Calculated properties

CdI2-type HfS2, 2D sheet, 2 layers by PBE0@PBE => IP 7.22 eV
TaMoS2Se2 (space group P3m1, #156), Cl_Se (next to 3 Mo), 1 in 8 by SCAN => near-Fermi-level density of states (DOS, window half-width ≈ 0.4 eV) 0.455 states/eV per atom
Cu2O (space group Pn-3m), (111) surface, 10.0 Å film by rigid-ion Morse (force field) => surface energy σ 0.72 J m-2
zinc blende AlAs, (1 1 0) surface plane, 22.3 Å film by PBE+D4 (remark: doubtful: it includes the strain energy of another functional's geometry) => surface energy σ 0.95 J m-2
SiO2 (space group P1, #1), N_O (site 5 of 8), 6.25% N by PBEsol+D3(BJ) => computed widest gap in the density of states around EF 4.140 eV, computed energy gap between occupied and unoccupied states 0.639 eV [experiment: SiO2 (P3221): optical gap 8.5 eV (the onset of absorption, not the exciton's peak, at 80 K, by optical absorption, on a single crystal)]
PtNiGeSi (space group P21/m, #11), (0 1 0) surface plane, 7.2 Å film by DFT-PBE => surface energy σ 1.39 J m-2
Pd3PtS4 (space group Fmmm, #69) by PBE0 (remark: doubtful) => computed band gap 1.61 eV
NaCuCo2O4 (space group P-1) by DFT-r2SCAN (remark: doubtful) => average electron effective mass 0.95 m₀
K3AuO (space group Pm-3m) by DFT-PBE => cell volume per atom 30.3 A^3/atom [experiment: volume 28.78 Å³/atom (diffraction)]
ordered In0.4Al0.6As (space group R3m, #160) by DFT-PBEsol => unit-cell edge length a 4.131 Å, lattice constant c 50.68 Å, density 4.558 g/cm3, mean distance to the closest neighbouring atom 2.500 Å, shortest interatomic contact 2.447 Å
ordered W0.5Mo0.5Te2 (space group Cm, #8), 2D sheet, 2 layers by PBE0@PBE (remark: doubtful) => IP 5.21 eV
rutile TiO2 (space group P42/mnm, #136), (1 1 0) surface plane, 6.4 Å film by DFT (LDA) => electron affinity χ 5.47 eV [experiment: TiO2 (rutile, P42/mnm): electron affinity 3.9 eV (approximate)]
β-Ge3N4, (0001) surface plane, 6.2 Å film by DFT-PBE => computed band gap 1.15 eV
Cd2AsCl (space group R3m, #160), (11-20) surface plane, 6.6 Å film by DFT-PBEsol => mean distance to the closest neighbouring atom 2.513 Å, film thickness (nucleus to nucleus) 5.075 Å, shortest interatomic contact 2.459 Å
CuTiSn (space group P63mc), (10-10) surface, 15.3 Å film by DFT-PBE => mean distance to the closest neighbouring atom 2.671 Å, film thickness (nucleus to nucleus) 14.24 Å, shortest interatomic contact 2.554 Å
InGaAsSb (space group R3m, #160), (11-20) surface plane, 4.3 Å film by DFT-PBEsol => mean distance to the closest neighbouring atom 2.525 Å, film thickness (nucleus to nucleus) 3.154 Å, shortest interatomic contact 2.406 Å
beta-MgPd3, (1 1 1) surface plane, 9.0 Å film by DFT-PBEsol => computed band gap 0.00 eV
Cd4S2SeTe (space group Cm, #8) by Stillinger-Weber (force field) => G_Hill 31.14 GPa, isotropic Young's modulus in the Voigt–Reuss–Hill (VRH) scheme 78.29 GPa, VRH Poisson's ratio 0.257, aggregate compressional wave velocity VP 4.197 km/s, vt (polycrystal) 2.400 km/s, Debye temperature from elastic constants 262.5 K
Ga2AlSbAs2 (space group C2, #5) by DFT-PBE (remark: doubtful: it includes the strain energy of another functional's geometry) => formation enthalpy -0.29 eV atom⁻¹
CoF3 (space group R-3c, #167) by PBE+U (remark: not the ground state) => near-Fermi-level density of states (DOS, window half-width ≈ 0.2 eV) 0.688 states/eV per atom, spin polarization around the Fermi energy -91.38 %, largest on-site spin moment 3.202 μ_B [experiment: ordered moment 4.4 μB (rhombohedral VF3 type, for Co, neutron diffraction)]
double perovskite Sr2AlTaO6, neutral Al_Ta, 40-atom cell by DFT-PBE => computed energy gap between occupied and unoccupied states 0.000 eV
Sc3CoC4 (space group Immm, #71), (1 0 0) surface plane, 5.1 Å film by PW91 => E_vac − EF 3.37 eV
Ag2S (space group P43212, #96) by DFT-PBEsol => formation enthalpy -0.04 eV atom⁻¹ [experiment: Ag2S (α): formation enthalpy -31.8 kJ/mol (298 K)]
hexagonal GaN, O_N, 1 in 18 by DFT-PBE => unit-cell edge length a 3.231 Å, lattice constant c 5.274 Å, average distance from the dopant site to its 4 nearest neighbors 2.054 Å, relative variation of the volume per atom 1.259 %